La2Ag2O5 [C2/m] | DFT-r2SCAN | DOS near E_F (about ±0.4 eV) 0.213 states/eV per atom
InY₂Zn₂ [#127], point defect La_Y, 1 in every 12 substituted | DFT-r2SCAN | a-axis length 7.215 Å | unit-cell parameter c 4.408 Å | average distance from the impurity site to the 15 nearest atoms 3.431 Å | ΔV/V (per-atom volumes) 1.177 %
LaLuSi₈Y₆ [#8] | DFT-r2SCAN | average bond length from La to its 6 closest atoms 3.053 Å | average bond length from Lu to its 6 closest atoms 2.998 Å
zinc telluride (ZnTe), (1 1 0) facet, d_slab = 4.3 Å | DFT (LDA) | VBM depth below vacuum 5.43 eV; vs lab value: ionisation energy = 5.75 eV ((110) face)
Cd₅MgSeTe₅ [#6], point defect P_Te (site 1 of 5), 1 in every 10 substituted | PET-OMat-S (machine-learned potential) | energy of substitution 1.20 eV
double perovskite CoFeLa₂O₆ [#148] | DFT-r2SCAN | max. atomic spin moment m_s 3.880 μ_B
ordered In₀.₂Ga₀.₈N [#8], neutral point defect v_Ga (site 3 of 4), periodic cell with 30 atoms | DFT-HSE06 (remark: doubtful) | calculated widest DOS gap near the Fermi level E_F 0.543 eV; vs lab value: In0.2Ga0.8N (alloy, P63mc): band gap = 2.4 eV (film, 298 K, n-type, corrected for Fermi energy using interpolated electron mass, resonant Raman scattering)
AlC₂Ta₂Zr₃ (11-20) [#156], d_slab = 4.7 Å | DFT (LDA) | electron work function 3.37 eV
PtCu4 [I4/mmm] | SevenNet-l3i5 (machine-learned potential) (remark: doubtful: it relaxed to a cell whose proportions differ from the given one's by over 8%) | polycrystalline shear modulus in the Voigt-Reuss-Hill approximation 50.87 GPa | isotropic Young's modulus in the Voigt–Reuss–Hill (VRH) scheme 138.2 GPa | C11 235.9 GPa | C12 117.5 GPa | C13 150.1 GPa | C33 170.0 GPa
Au₂CsK₂ (1 0 0) [#36], d_slab = 10.3 Å | DFT-r2SCAN | average nearest-neighbour interatomic distance 3.156 Å | vertical distance between the film's topmost and bottommost nuclei 8.562 Å | minimum interatomic distance 2.835 Å
CaV2O6 [C2/c], (001) surface, 8.3 Å film | DFT-HSE06 | surface energy 0.56 J/m²
ordered GaTe₀.₃₇₅Se₀.₆₂₅ [#6], point defect Br_Te (site 1 of 3), 1 in every 6 substituted | HSE06+D3(BJ) | calculated HOMO-LUMO gap 0.000 eV
AgPtScZn (1 1 0) [#216], d_slab = 6.8 Å | DFT-HSE06 | electron work function 4.04 eV
Ge₅SeSnTe₅ [#1], point defect Sb_Sn, 1 in every 4 substituted | DFT-HSE06 | calculated widest DOS gap near the Fermi level E_F 0.625 eV | calculated HOMO-LUMO gap 0.000 eV
Co₆CuTi₅ [#71] | DFT-PBEsol | compression modulus 200 GPa
RhPt2Sn4 [C2/m] | DFT-r2SCAN | unit-cell parameter c 9.737 Å | crystallographic density D_x 10.99 g cm⁻³ | average nearest-neighbour interatomic distance 2.690 Å | average bond length from Sn to its 6 closest atoms 2.821 Å